r2SCAN0 run on Ba₆Ge₂₅ (P4₁32) finished: unit-cell parameter a = 14.564 Å [experiment: a = 14.563 Å (298 K, XRD)]
r2SCAN0 run on low-barium disilicate finished: unit-cell parameter a = 13.507 Å, unit cell dimension b = 7.668 Å, unit-cell parameter c = 4.620 Å [experiment: a = 13.53, b = 7.69, c = 4.63 Å (diffraction, on the paper's own axes)]
r2SCAN+D4 run on scheelite-type barium tungstate finished: unit-cell parameter a = 5.626 Å, unit-cell parameter c = 12.627 Å [experiment: a = 5.64, c = 12.689 Å (tetragonal)]
r2SCANh run on filled skutterudite LaOs₄Sb₁₂ finished: unit-cell parameter a = 9.335 Å [experiment: a = 9.303 Å (X-ray diffraction)]
MS2 run on gillespite I (BaFeSi₄O₁₀) finished: unit-cell parameter a = 7.519 Å, unit-cell parameter c = 16.284 Å [experiment: a = 7.516, c = 16.077 Å (gillespite)]
PBE0 run on iseite (Mn₂Mo₃O₈) finished: unit-cell parameter a = 5.761 Å, unit-cell parameter c = 10.325 Å [experiment: a = 5.798, c = 10.271 Å (single crystal, 300 K, single-crystal X-ray diffraction)]
OFR2 run on Heusler Fe₂MnSi finished: unit-cell parameter a = 5.538 Å [experiment: a = 5.59 Å (diffraction)]
r2SCAN+D3 run on Ba₂In₂Se₅ (Pbca) finished: unit-cell parameter a = 12.263 Å, unit cell dimension b = 13.699 Å, unit-cell parameter c = 13.205 Å [experiment: a = 12.225, b = 13.657, c = 13.182 Å (diffraction, on the paper's own axes)]
vdW-DF2 run on hexagonal hafnium diboride finished: unit-cell parameter a = 3.161 Å, unit-cell parameter c = 3.583 Å [experiment: a = 3.142, c = 3.476 Å (hexagonal)]
B3LYP run on NaCl-type neodymium nitride finished: unit-cell parameter a = 5.197 Å [experiment: a = 5.15 Å (NaCl type)]
PBE+D3 run on Bi2Mo3O12 (P21/c) (remark: D3 may have made this false; it relaxed far from the starting structure) finished: unit-cell parameter a = 7.526 Å, unit cell dimension b = 11.762 Å, unit-cell parameter c = 11.820 Å, β = 109.25 °
optB86b-vdW run on A15 V₃Ir finished: unit-cell parameter a = 4.752 Å [experiment: a = 4.785 Å (Cr3Si type)]
HSE run on LaAu (Pnma) finished: unit-cell parameter a = 7.694 Å, unit cell dimension b = 4.941 Å, unit-cell parameter c = 5.856 Å [experiment: a = 7.605 Å (single crystal, 295 K, single-crystal X-ray diffraction, on the paper's own axes)]
PBE+D3 run on tetragonal KO2 (I4/mmm) finished: unit-cell parameter a = 3.901 Å, unit-cell parameter c = 6.679 Å [experiment: a = 4.033, c = 6.699 Å (tetragonal)]
B3LYP run on spinel trinickel tetrasulfide finished: unit-cell parameter a = 9.760 Å [experiment: a = 9.48 Å]
GGA-PBE run on BaSrTi₂O₆ (BST50) (Fm3̄m) finished: unit-cell parameter a = 7.959 Å
DFT-LDA run on C16 copper dialuminide finished: unit-cell parameter a = 5.936 Å, unit-cell parameter c = 4.781 Å [experiment: a = 6.067, c = 4.877 Å (diffraction)]
AM05 run on benitoite-type BaTiSi₃O₉ finished: unit-cell parameter a = 6.654 Å, unit-cell parameter c = 9.835 Å [experiment: a = 6.64, c = 9.795 Å (benitoite)]
revTPSS run on RbInS₂ (C2/c) finished: unit-cell parameter a = 11.206 Å, unit cell dimension b = 11.206 Å, unit-cell parameter c = 15.786 Å, β = 100.24 ° [experiment: a = 11.065, b = 11.064, c = 15.58 Å (single crystal, 153 K, single-crystal X-ray diffraction, on the paper's own axes)]
r2SCANh run on full-Heusler Pd₂HfGa finished: unit-cell parameter a = 6.366 Å
r2SCAN0 run on rock-salt BaTe (Fm-3m) finished: unit-cell parameter a = 7.052 Å [experiment: a = 6.99 Å (rock-salt, 298 K)]
vdW-DF3-opt2 run on Nd₃Ga₃Ge₂O₁₀S₃ (P6̄2c) finished: unit-cell parameter a = 10.060 Å, unit-cell parameter c = 7.349 Å [experiment: a = 10.016, c = 7.337 Å (hexagonal, single crystal)]
r2SCAN0 run on TiAl3-type TaPd₃ finished: unit-cell parameter a = 3.872 Å, unit-cell parameter c = 7.960 Å [experiment: a = 3.89 Å (TiAl3 type (DO22))]
r2SCAN+D4 run on LiClO₄ (lithium perchlorate) (Pnma) finished: unit-cell parameter a = 8.623 Å, unit cell dimension b = 6.710 Å, unit-cell parameter c = 4.791 Å [experiment: a = 8.657, b = 6.913, c = 4.832 Å (diffraction, on the paper's own axes)]